First-principles data

Formula  Symmetry  Case  Functional  Volume [Å³/atom]  experiment
NiB₃  Pm-3  -  DFT (r2SCAN)  7.7  -
CaPb₂SnPo₂Te₂  Pmmm  -  r²SCAN+rVV10  34.2  -
Cr₂GaGe  Cmmm  -  DFT (r2SCAN)  16.4  -
V₂RuRhAs₂  P-4m2  -  DFT (r2SCAN)  15.9  -
Zr3V2CrAs3  I4/mmm  -  DFT (PBEsol)  16.1  -
Sc3AlN4  Pmn21  -  DFT (r2SCAN)  11.2  -
SrBeSi₅  Cmc2₁  -  DFT (r2SCAN)  18.9  -
Ba4ZrTi3(BO3)8  R-3c  -  r²SCAN+rVV10  12.1  -
BiIn₃Te₆  P-31m  -  r²SCAN+rVV10  36.5  -
Ti₂MoCrB₈  R3m  -  DFT (r2SCAN)  8.5  -
HfZr3W2Re6  Cm  -  DFT (r2SCAN)  17.6  -
LiTa₆O₆  P4/mmm  -  DFT (r2SCAN)  11.8  -
alpha-MnTe  P63/mmc  -  DFT (r2SCAN)  24.5  volume 25.20 Å³/atom (diffraction)
CaAgSe2  P21/c  -  DFT (r2SCAN)  23.1  -
LaScC₂  P1  spin-unpolarized  r²SCAN+rVV10  16.3  -
NaF₃  R-3m  -  DFT (r2SCAN)  15.2  -